Gd2Zr2O7 (Fd-3m): calculated and measured properties

Debye temperature. Calculations give 520 K with r2SCAN meta-GGA. Experiment gives 513 K and 513.3 K (from elastic constants, ultrasonic pulse-echo).

Bulk modulus. Calculations give 177 GPa with r2SCAN meta-GGA. In the lab it is 178 GPa (pyrochlore), 174 GPa (ultrasonic pulse-echo) and 156 GPa (powder).